We ran r²SCAN+rVV10 on C7H12AgNO3S (C2, #5) and found that its exfoliation energy is 8.9 meV/Å², its exfoliation energy is 7 meV/atom, its exfoliation energy without relaxing the layer is 10.8 meV/Å², its layer ionisation energy is 4.67 eV and its layer electron affinity is 1.05 eV.
When M'-TaYO4 (P2/c, #13) is calculated with r²SCAN, the formation energy is -3.6 eV per atom. As measured, it has a formation enthalpy of -2067 kJ/mol (M' monoclinic, powder, 298 K, oxide melt solution calorimetry with literature oxide enthalpies).
When Pb on Bi's site in BiZn2VO6 (P-1) is calculated with r²SCAN with HSE06 band edges, the unpaired electrons (charge +1) is 0.00, the unpaired electrons (charge 0) is 1 and the unpaired electrons (charge -1) is 0.00.
When a self-trapped electron polaron in ZrLu2O5 (Cmcm, #63) is calculated with r²SCAN, the trapping energy is 0.21 eV, the level below conduction band is 1.22 eV, the distortion energy is 1.01 eV and the hopping barrier is 0.21 eV.